r²SCAN gives BaSn₂ in P3̄m1 a D_calc of 5.74 g/cm³, a ΔE vs. competing phases of -50 meV atom⁻¹ and a Fermi-level density of states of 0.04 per eV per atom. r²SCAN gives BiMgO₃ in R3 a volume of 12.6 Å^3/atom. r²SCAN predicts that Mg₃Hg in P6₃/mmc has a magnetization M of 0.00 μ_B/atom. r²SCAN gives Ca₅Ge₃ in I4/mcm a ΔHf of -0.74 eV atom⁻¹. diffusion Monte Carlo on cohesion (with LDA's fixed nodes) predicts that rankinite (tricalcium disilicate) has a DMC cohesive energy of 6.16 eV atom⁻¹. r2SCAN+U predicts that BaTe₂O₆ in Cmcm has a bulk modulus B of 87 GPa. In experiments on it, the bulk modulus is 88 GPa (synchrotron X-ray diffraction in a diamond-anvil cell). r2SCAN+U gives ZnNi₉O₁₀ in P1̄ a ΔHf of -1.27 eV atom⁻¹. r²SCAN gives VCo in Pm-3m a magnetization M of 0.98 μ_B/atom. r2SCAN+U predicts that Li₄V₃OF₁₁ in P1 has a D_calc of 3.41 g/cm³ and a ΔE vs. competing phases of 36 meV atom⁻¹. r²SCAN gives Ba2AgInO4 in P4/mmm a D_calc of 6.27 g/cm³, a ΔE vs. competing phases of 14 meV atom⁻¹ and a cohesive energy of 4.64 eV atom⁻¹. r2SCAN with spin-orbit coupling in second variation predicts that D023 MnPd₃ has an orbital moment mL of the most magnetic atom calculated with r²SCAN of 0.006 μ_B. r²SCAN gives bridgmanite (MgSiO3) in Pnma a D_calc of 4.10 g/cm³, a ΔE vs. competing phases of 201 meV atom⁻¹ and a cohesive energy of 5.85 eV atom⁻¹. Experiment gives it a density of 4.098 g/cm³ (distorted perovskite). r²SCAN predicts that Sm₃GaO₆ in Cmc2₁ has a ΔHf of -3.37 eV atom⁻¹. r²SCAN gives TaNb2B6 in P6/mmm a bulk modulus B of 303 GPa. r²SCAN predicts that CsCl-type MnZn has a maximum local magnetic moment of 3.83 μ_B, a μ0M of 0.00 T, a magnitude of the spin polarization at the Fermi level of 0.00 % and an energy of the lowest non-ferromagnetic order relative to the ferromagnetic state of -25 meV per magnetic atom. Measurements on Mn0.50Zn0.50 (alloy, β1, CsCl type, Pm-3m) find an ordered moment of 3.4 μB (for Mn, canted, total Mn moment, neutron diffraction). r²SCAN predicts that TlPaO₃ in Fd3̄m has a shear modulus of 43 GPa and an E of 111 GPa. AFQMC on the volume (against r2SCAN) predicts that cubic antiperovskite Ca₃PN has an AFQMC volume correction of 1.0 %. r2SCAN+rVV10 predicts that kieserite (MgSO₄·H₂O) has a D_calc of 2.64 g/cm³, a ΔE vs. competing phases of -26 meV atom⁻¹ and a cohesive energy of 4.49 eV atom⁻¹. Measurements on it find a density of 2.57 g/cm³ (monoclinic, 298 K). r2SCAN+U+rVV10 gives Mn5(TeO3)4Cl2 in P21/c (remark: the magnetic order is undecided) a maximum local magnetic moment of 4.24 μ_B, a μ0M of 0.16 T and an energy of the lowest non-ferromagnetic order relative to the ferromagnetic state of -15 meV per magnetic atom. r²SCAN predicts that Ti₆Rh₇Al₁₆ in Fm3̄m has a D_calc of 5.47 g/cm³, a ΔE vs. competing phases of 19 meV atom⁻¹, a cohesive energy of 5.07 eV atom⁻¹ and a Fermi-level density of states of 0.54 per eV per atom. r²SCAN predicts that Mg3MnTe4 in P-4m2 has a volume of 33.2 Å^3/atom. r²SCAN predicts that Fe₄Co₈GaSi₃ in R3̄m has a maximum local magnetic moment of 3.06 μ_B, a μ0M of 1.51 T, a magnitude of the spin polarization at the Fermi level of 100 % and an energy of the lowest non-ferromagnetic order relative to the ferromagnetic state of 90 meV per magnetic atom. r2SCAN+rVV10 gives YInSe2 in R-3m a shear modulus of 25 GPa and an E of 63 GPa. r2SCAN+rVV10 predicts that CaZnF₄ in I4₁/a has a D_calc of 4.03 g/cm³, a ΔE vs. competing phases of 14 meV atom⁻¹ and a cohesive energy of 4.68 eV atom⁻¹.